Computed values

SevenNet-0 (machine-learned potential) run on HfVO4 (R-3m) finished: cell volume per atom = 10.0 Å³/atom
r2SCAN+rVV10 run on rhombohedral GaPbTe (R-3m, No. 166), -0.5% (0001) biaxial strain finished: cell volume per atom = 31.7 Å³/atom
SevenNet-l3i5 (machine-learned potential) run on hexagonal ordered Si0.5Ge0.5 (P63/mmc, No. 194) finished: cell volume per atom = 18.2 Å³/atom
PBE+D3 run on cubic mercury(II) telluride (F-43m, No. 216), under 1 GPa pressure finished: cell volume per atom = 34.9 Å³/atom [lab value: HgTe (F-43m) at ambient pressure: volume 34.01 Å³/atom (diffraction)]
PET-MAD-S 1.6 (machine-learned potential) run on CuAu-ordered In0.5Ga0.5Sb finished: cell volume per atom = 31.9 Å³/atom
LDA run on monoclinic ZrMo2Cr (P2/m, No. 10) finished: cell volume per atom = 15.2 Å³/atom
GGA-PBE run on orthorhombic HfZr2CN2 (Immm, No. 71) finished: cell volume per atom = 12.3 Å³/atom
LDA run on orthorhombic ZnGaAlO4 (Imma, No. 74), +3% (100) biaxial strain finished: cell volume per atom = 10.1 Å³/atom
GGA-PBEsol run on orthorhombic PtGa4 (Ccce, No. 68) finished: cell volume per atom = 17.7 Å³/atom
SevenNet-0 (machine-learned potential) run on monoclinic TaWCN (Cm, No. 8), uniaxial strain ε = +4.5% along [010] finished: cell volume per atom = 11.2 Å³/atom
EAM (force field) run on monoclinic Co3Ni (P2/m, No. 10) finished: cell volume per atom = 11.2 Å³/atom
LDA run on hexagonal Cs2Zn3N2O (P6/mmm, No. 191) finished: cell volume per atom = 26.9 Å³/atom
PET-OMat-S (machine-learned potential) run on Fe2CoPd (P4/mmm) finished: cell volume per atom = 12.7 Å³/atom
PET-OMat-S (machine-learned potential) run on orthorhombic Li3FeN2 (lithium nitridoferrate(III)) (Ibam, No. 72), uniaxial strain ε = -0.5% along [010] finished: cell volume per atom = 9.0 Å³/atom
GGA-PBE run on TiCoNiSi3 (R3m), +2% biaxial strain in the (0001) plane finished: cell volume per atom = 14.2 Å³/atom
MACE-MPA-0 (machine-learned potential) run on orthorhombic Na2NiO2 (Cmc21, No. 36) finished: cell volume per atom = 12.8 Å³/atom [lab value: volume 11.84 Å³/atom (diffraction)]
LDA run on corundum-type chromium sesquioxide finished: cell volume per atom = 8.9 Å³/atom [lab value: volume 9.62 Å³/atom (diffraction)]
LDA run on tetragonal LiLaSb2O7 (I-4m2, No. 119), -1.5% (001) biaxial strain finished: cell volume per atom = 13.1 Å³/atom
CHGNet 0.3.0 (machine-learned potential) run on rhombohedral Ni3Se2 (R32) finished: cell volume per atom = 15.2 Å³/atom [lab value: volume 15.22 Å³/atom (diffraction)]
GGA-PBE run on Er3Ni13B2 (P6/mmm) finished: cell volume per atom = 12.6 Å³/atom
PBE+U run on MgCo3Cr8O16 (P-4m2) finished: cell volume per atom = 10.9 Å³/atom
GGA-PBEsol run on ScInN2 (P3m1) finished: cell volume per atom = 11.9 Å³/atom
optB88-vdW run on tetragonal ordered Al0.2Sc0.8N (I4/m, No. 87) finished: cell volume per atom = 11.0 Å³/atom
GGA-PBE run on monoclinic Fe2BSb (P21, No. 4) finished: cell volume per atom = 13.9 Å³/atom